Calculated properties

According to vdW-DF3-opt2, CdCl2-type CoCl2 (remark: in its own antiferromagnetic order) has a net magnetic moment of 0.00 μB/atom.
According to rVV10, BaMn2P2 [I4/mmm] has a net magnetic moment of 0.58 μB/atom.
According to BEEF-vdW, Fe2(SeO3)3 [P63/m] (remark: in its own antiferromagnetic order) has a net magnetic moment of 0.00 μB/atom.
According to HSE06+D3, A15 Nb3Al has a net magnetic moment of 0.00 μB/atom.
According to revPBE, cubic NiSe2 has a net magnetic moment of 0.00 μB/atom.
At the RPBE level, Co2MnSn [Fm-3m] shows a net magnetic moment of 1.27 μB/atom. As measured, it has a saturation moment per atom of 1.258 μB (5 K, SQUID magnetometry).
At the r2SCAN+D4 level, LaNi12B6 [Cmc21] shows a net magnetic moment of 0.00 μB/atom.
According to RPBE, V4O7 [P-1] has a net magnetic moment of 0.55 μB/atom.
According to hybrid DFT (HSE06), La5Ge3 [P63/mcm] has a net magnetic moment of 0.18 μB/atom.
At the HSEsol level, Rh2FeSn [I4/mmm] shows a net magnetic moment of 1.07 μB/atom. As measured, it has a saturation moment per atom of 0.925 μB (tetragonally distorted Heusler, 4.2 K).
At the DFT (r2SCAN) level, Magnéli phase V5O9 [P-1] shows a net magnetic moment of 0.50 μB/atom.
At the vdW-DF-cx level, Ba4Ru3O10 [Cmce] (remark: in its own antiferromagnetic order) shows a net magnetic moment of 0.00 μB/atom.
At the DFT (r2SCAN) level, beta-FeB (remark: in its own antiferromagnetic order) shows a net magnetic moment of 0.00 μB/atom. When it is measured, the saturation moment per atom is 0.56 μB (extrapolated to 0 K).
At the DFT (r2SCAN) level, spherocobaltite (CoCO3) (remark: in its own antiferromagnetic order) shows a net magnetic moment of 0.00 μB/atom.
At the revPBE+D3 level, marcasite-type FeSe2 [Pnnm] shows a net magnetic moment of 0.00 μB/atom.
According to PBE+D3, Rh2Si [Pnma] has a net magnetic moment of 0.00 μB/atom.